Calculated properties

Ge4Si2Ta3 (C222) was studied in PET-MAD-S 1.6 (machine-learned potential), where its VRH shear modulus G equals 124.8 GPa, its isotropic Young's modulus in the Voigt–Reuss–Hill (VRH) scheme equals 292.2 GPa, its Poisson's ratio νH in the Hill approximation equals 0.170, its polycrystalline longitudinal sound velocity equals 5.420 km s⁻¹, its transverse acoustic velocity vT in polycrystalline form equals 3.417 km s⁻¹ and its θD from the mean sound velocity equals 450.5 K.
ordered Rb0.5K0.5CdCl2Br (I4/mmm) was studied in HLE17, where its average electron effective mass equals 0.28 m0.
MgRh3V2 (P4/mmm) was studied in DFT-PBEsol (remark: without LO-TO splitting), where its highest Γ-point phonon frequency equals 294 cm⁻¹.
ordered KNa0.5Li0.5S (P-4m2) was studied in PET-OMat-S (machine-learned potential), where its VRH shear modulus G equals 13.66 GPa, its isotropic Young's modulus in the Voigt–Reuss–Hill (VRH) scheme equals 34.69 GPa, its C11 equals 44.53 GPa, its C12 equals 13.03 GPa, its C13 equals 17.97 GPa and its C33 equals 39.24 GPa.
Ga2AlN3 (Imm2) (-1% biaxial strain in the (001) plane) was studied in DFT-HSE06, where its calculated min. direct gap equals 3.816 eV. Measurements on Ga2AlN3 (alloy, P63mc) find a band gap of 4.09 eV (film, photoluminescence peak).
Fe3Ga (Immm) (+2% strain applied along the [010] axis) was studied in DFT-HSE06, where its N(E) within ~0.2 eV of EF equals 0.364 states/eV per atom, its spin polarisation near the Fermi level equals -39.74 %, its max. atomic spin moment ms equals 3.136 μB, its elastic strain energy equals 1.122 meV atom⁻¹ and its uniaxial tensile stress (negative in compression) equals 1.505 GPa. Experimentally, unstrained Fe3Ga (Fm-3m) has an ordered moment of 1.5 μB (for Fe, 298 K, site A).
Nb2Ta4Mo3 (P-3m1) (on the lattice of Nb2W4Mo3) was studied in r2SCAN+SOC, where its calculated energy band gap equals 0.00 eV.
Within HISS+SOC, HgO6Ra2Se (Fm-3m) (remark: doubtful) is found to have a calculated min. direct gap of 1.319 eV.
O6Sc2SiZn (R3) was studied in DFT-PBEsol, where its C13 equals 60.73 GPa, its C33 equals 92.17 GPa, its C44 equals 63.53 GPa, its Poisson's ratio νH in the Hill approximation equals 0.251, its polycrystalline longitudinal sound velocity equals 6.980 km s⁻¹ and its transverse acoustic velocity vT in polycrystalline form equals 4.028 km s⁻¹.
Within DFT-PBEsol, Ag2CuZn (P4mm) is found to have a C13 of 121.1 GPa, a C33 of 133.1 GPa, a C44 of 70.41 GPa, a direction-averaged Drude plasma frequency of 8.604 eV, a ħω_p,ab of 8.795 eV and a c-axis Drude plasma frequency of 8.207 eV.
Within DFT (LDA), PbSbTe3 (P2_1/m) is found to have a formation energy per atom of -0.14 eV per atom.
Within DFT (LDA), BaO (P63/mmc) is found to have a volume per atom of 23.4 A^3/atom.
AlEuGe2In (P3m1) was studied in DFT-PBEsol, where its mass density equals 6.328 g cm⁻³, its avg. NN distance rNN equals 2.716 Å, its cell length a equals 4.351 Å, its lattice parameter c equals 7.028 Å and its mean bond length between the Eu site and its 6 nearest neighbours equals 3.052 Å.
Within AM05, BiLaMg2O6 (R-3) (remark: without LO-TO splitting) is found to have a highest Γ-point phonon frequency of 582 cm⁻¹.
Within DFT (LDA), Zr3S3Se2Te (P3m1) (-2.4% biaxial strain in the (0001) plane) is found to have a N(E) within ~0.2 eV of EF of 0.213 states/eV per atom, an elastic strain energy of 12.93 meV atom⁻¹ and an average of the two in-plane principal stresses (tension taken as positive) of -3.709 GPa.
ordered CuGa0.5Al0.5Te2 (I-4) was studied in DFT-PBEsol, where its volume per atom equals 26.8 A^3/atom.
ordered Mg0.375Cd0.125Zn0.5S (P3m1) was studied in DFT-PBEsol, where its volume per atom equals 21.1 A^3/atom.
Cu4InLu (F-43m) ((001) plane strained biaxially by +3.6%) was studied in r2SCAN+SOC, where its N(E) within ~0.2 eV of EF equals 0.108 states/eV per atom, its elastic strain energy equals 22.05 meV atom⁻¹ and its average of the two in-plane principal stresses (tension taken as positive) equals 6.157 GPa.
Within mBEEF, Nb4Co4Ga2BiSb (I-4) is found to have a volume per atom of 16.2 A^3/atom.
Ba2LaSe6Ta (R-3) was studied in PET-OMat-S (machine-learned potential), where its formation energy per atom equals -1.52 eV per atom.
Ag2Br4Pb (C2/m) ((010) plane strained biaxially by +1.5%) was studied in GFN1-xTB (tight binding) (remark: doubtful: it relaxed to a cell whose proportions differ from the given one's by over 8%), where its frequency of the lowest Γ-point optical mode (negative values denote imaginary frequencies) equals 30.59 cm⁻¹.
AsBa4BiPb2Sb2 (Pm) was studied in DFT-HSE06, where its formation energy per atom equals -0.85 eV per atom.
Within DFT-r2SCAN, CrV4 (R-3m) ([11-20]–[0001] shear strain: +0.75%) is found to have a frequency of the lowest Γ-point optical mode (negative values denote imaginary frequencies) of 216.6 cm⁻¹.
PTaTe (C2/m) was studied in DFT (LDA), where its calculated energy band gap equals 0.00 eV.
Ga4H4S3Te (P1) was studied in HSE06+D3(BJ), where its average electron effective mass equals 0.44 m0.
NbO10V3 (Pm) was studied in DFT-PBEsol, where its directionally averaged hole effective mass (harmonic mean) equals 2.122 m0.
Within DFT-PBEsol, Ag2Ba2H2SeTe (P4mm) is found to have a static dielectric constant ε0 of 15.9.
Within DFT-r2SCAN, Ge2Sn (I-4m2) is found to have a volume per atom of 26.8 A^3/atom.
MgCdInBi (Pmmm) (-0.8% uniaxial strain along [001]) was studied in DFT-PBEsol, where its N(E) within ~0.2 eV of EF equals 0.418 states/eV per atom, its mean carrier speed at the Fermi energy equals 9.317 10⁵ m/s, its elastic strain energy equals 0.252 meV atom⁻¹ and its uniaxial tensile stress (negative in compression) equals -0.354 GPa.
Within GAM, GePbSe2 (P4/nmm) is found to have a volume per atom of 31.3 A^3/atom.
ordered Hf0.25Zr0.25Ti0.5N (Cmmm) was studied in DFT-PBEsol, where its frequency of the lowest Γ-point optical mode (negative values denote imaginary frequencies) equals 104.8 cm⁻¹, its total EPC strength λ equals 0.849 and its electron mean free path at 300 K equals 3.514 nm.
cubic perovskite SrFeO3 (Pm-3m) (-3% biaxial strain in the (110) plane) was studied in DFT-PBEsol, where its volume per atom equals 10.4 A^3/atom.